{"formula": "C₅H₄N₂O₃Se₂", "sg": "P1̄", "case": "at 2 GPa", "xc": "GW (G₀W₀@r2SCAN)", "calculated Eg (direct) [eV]": 4.123}
{"formula": "GaInSeTe", "sg": "P6̄m2", "xc": "B3LYP", "calculated Eg (direct) [eV]": 0.897}
{"formula": "Mg₄Ba₂Si₃GeO₁₄", "sg": "Pm", "xc": "HSE06 hybrid DFT", "calculated Eg (direct) [eV]": 5.987}
{"formula": "Rb3RhH6", "sg": "Fm-3m", "case": "at 6 GPa", "xc": "HSE06 hybrid DFT", "calculated Eg (direct) [eV]": 4.967, "hole effective mass mh* harmonically averaged over directions [m_e]": 0.975}
{"formula": "Bi₄Ag₂Mg₂Sr₃", "sg": "P3̄m1", "case": "-2.4% biaxial strain in the (0001) plane", "xc": "HSE06 hybrid DFT", "calculated Eg (direct) [eV]": 0.207}
{"formula": "Hg8SeTe7", "sg": "Pmm2", "xc": "HISS", "calculated Eg (direct) [eV]": 0.160}
{"formula": "magnesium bromide", "sg": "Fm3̄m", "xc": "DD-r2SCANH", "calculated Eg (direct) [eV]": 4.592, "lab value": "MgBr2 (P-3m1): band gap 8.2 eV"}
{"formula": "HfSeHBr", "sg": "R3m", "xc": "DD-RSH-CAM", "calculated Eg (direct) [eV]": 3.192}
{"formula": "CdSnMg₂Se₄", "sg": "C2/m", "xc": "GW (G₀W₀@PBEsol)", "calculated Eg (direct) [eV]": 2.087}
{"formula": "Zn₂HgBeSe₄", "sg": "R3m", "case": "+2% uniaxial strain along [0001]", "xc": "DFT (PBEsol)", "calculated Eg (direct) [eV]": 0.230}
{"formula": "tetraarsenic pentasulfide", "sg": "P2₁/m", "xc": "evGW@r2SCAN", "calculated Eg (direct) [eV]": 3.688}
{"formula": "HgMgTe₂", "sg": "Pmn2₁", "case": "+1.5% uniaxial strain along [010], other dimensions held", "xc": "HSE06 hybrid DFT", "calculated Eg (direct) [eV]": 1.253, "hole effective mass mh* harmonically averaged over directions [m_e]": 0.439, "E_strained − E_unstrained [meV atom⁻¹]": 1.429, "uniaxial stress (tension positive) [GPa]": 0.882}
{"formula": "ZnSr₂F₆", "sg": "I4/mmm", "xc": "sX-LDA", "calculated Eg (direct) [eV]": 8.180}
{"formula": "Al₄ZnAs₄Te", "sg": "R3m", "case": "on the lattice of ZnAl4As4Se", "xc": "r2SCAN0", "calculated Eg (direct) [eV]": 3.343}
{"formula": "C24Cl16N2", "sg": "P21/c", "xc": "r2SCAN+D3(BJ)", "calculated Eg (direct) [eV]": 1.531}
{"formula": "Pb₃Sr₄O₁₀", "sg": "I4/mmm", "xc": "TPSS", "remark": "doubtful: the gap is so narrow that the bands may be crossed or inverted", "calculated Eg (direct) [eV]": 0.589}
{"formula": "Al₂LuLaO₆", "sg": "P3̄m1", "xc": "HSE06 hybrid DFT", "calculated Eg (direct) [eV]": 5.419, "median energy of optical transitions [eV]": 11.65}
{"formula": "CuNbO3", "sg": "C2/m", "case": "+1.5% uniaxial strain along [100]", "xc": "HSE06 hybrid DFT", "calculated Eg (direct) [eV]": 2.428, "E_strained − E_unstrained [meV atom⁻¹]": 0.641, "uniaxial stress (tension positive) [GPa]": 1.279, "lab value": "unstrained CuNbO3 (C2/m): smallest direct gap 2.09 eV (powder, diffuse reflectance)"}
{"formula": "beta-zirconium nitride bromide", "xc": "r2SCAN+D3(BJ)", "calculated Eg (direct) [eV]": 2.358}
{"formula": "LuAlO₃", "sg": "R3̄c", "xc": "HSE06 hybrid DFT", "calculated Eg (direct) [eV]": 5.171}
{"formula": "Zn₃HgS₂Se₂", "sg": "Pmm2", "xc": "HSE12s", "calculated Eg (direct) [eV]": 1.758, "hole effective mass mh* harmonically averaged over directions [m_e]": 0.360, "shear modulus (VRH average) [GPa]": 27.16, "Young's modulus (Voigt–Reuss–Hill average) [GPa]": 71.64, "Poisson's ratio (Hill)": 0.319, "vL (polycrystal) [km/s]": 4.268}
{"formula": "BaSrTl4Se4", "sg": "P2/m", "xc": "HSE06 hybrid DFT", "calculated Eg (direct) [eV]": 1.922, "hole effective mass mh* harmonically averaged over directions [m_e]": 0.322}
{"formula": "Ge2H2Cl4", "sg": "P21/c", "xc": "GW (G₀W₀@r2SCAN)", "calculated Eg (direct) [eV]": 7.009}
{"formula": "AlB2N3", "sg": "Cm", "case": "at 4.5 GPa", "xc": "GLLB-SC", "calculated Eg (direct) [eV]": 5.211}
{"formula": "C18H10Cl2O2S2", "sg": "P-1", "case": "at 4 GPa", "xc": "HSE06+D3", "calculated Eg (direct) [eV]": 1.878, "lab value": "C18H10Cl2O2S2 (P-1) at ambient pressure: optical gap 2.08 eV (295 K, optical spectroscopy)"}
{"formula": "Cd₂Mg₂Cs₄Sb₃As", "sg": "Fmm2", "case": "at 1 GPa", "xc": "PBE0-1/3", "calculated Eg (direct) [eV]": 2.062}
{"formula": "titanium orthosilicate", "sg": "I4̄m2", "xc": "sX-LDA", "calculated Eg (direct) [eV]": 4.082}
{"formula": "ZrCu₂Cs₂Te₄", "sg": "C222", "case": "-1.5% biaxial strain in the (001) plane", "xc": "HSE06 hybrid DFT", "calculated Eg (direct) [eV]": 2.409, "E_strained − E_unstrained [meV atom⁻¹]": 2.701, "mean in-plane stress (negative in compression) [GPa]": -0.719}
{"formula": "ScCuSeTe", "sg": "R3m", "xc": "HSE06 hybrid DFT", "calculated Eg (direct) [eV]": 1.785}
{"formula": "Hg₂Pb₂SSe₃", "sg": "R3m", "xc": "EV93", "calculated Eg (direct) [eV]": 0.681}
{"formula": "ZrMgN₂", "sg": "P3m1", "xc": "vdW-DF3-opt1", "calculated Eg (direct) [eV]": 2.929}
{"formula": "C₇H₉NO₂S", "sg": "P1", "case": "at 2 GPa", "xc": "rVV10", "remark": "doubtful: the cell isn't fully relaxed", "calculated Eg (direct) [eV]": 3.772}